Calculated properties

## fluorite-type BaCl<sub>2</sub>
r2SCAN results
bulk modulus: 32 GPa
measured: BaCl2 (Pnma): bulk modulus 47.2 GPa

## MoTaZr (Cmmm, No. 65), 1/1 superlattice
PBE results
enthalpy of formation: 0.08 eV/atom

## Pb2HfTiN4 (Cm), 1 + 1 superlattice
PET-OMat-S (machine-learned potential) results
Debye temperature from elastic constants: 258.7 K

## CHfNZr (Pm, No. 6), 2/2 superlattice
r2SCAN+rVV10 results
remark: doubtful: it includes the strain energy of another functional's geometry
enthalpy of formation: -1.64 eV/atom

## WSSe, sheet, two layers, parallel, Se over a hollow
LDA+SOC results
remark: doubtful
valence band maximum below the vacuum level: 5.80 eV

## PdPtGe2 (P21/c), 2 + 2 superlattice
MACE-MPA-0 (machine-learned potential) results
bulk modulus: 128 GPa

## S<sub>2</sub>Sn, freestanding sheet, 2L, θ = 180°, S aligned over a deeper S atom
optB88-vdW results
valence band maximum below the vacuum level: 6.92 eV

## ordered Ta<sub>0.5</sub>Nb<sub>0.5</sub>N (Imm2, No. 44), 1/1 superlattice
PBEsol results
computed energy band gap: 0.39 eV

## GeNiPdSi (Pm, No. 6), 1/1 superlattice
LDA results
remark: doubtful: it includes the strain energy of another functional's geometry
enthalpy of formation: -0.47 eV/atom

## InGaSb2 (P3m1), 3 + 3 superlattice
PBEsol results
V/N: 31.4 Å3/atom

## rhombohedral NiSe
r2SCAN results
V/N: 15.8 Å3/atom
measured: NiSe (P63/mmc): volume 15.55 Å³/atom (diffraction)

## ordered In<sub>0.5</sub>Ga<sub>0.5</sub>Te, freestanding sheet, bilayer, one layer rotated by 180°, Te directly above Te
PBE+D3(BJ) results
interlayer binding energy of the bilayer: 0.183 J/m²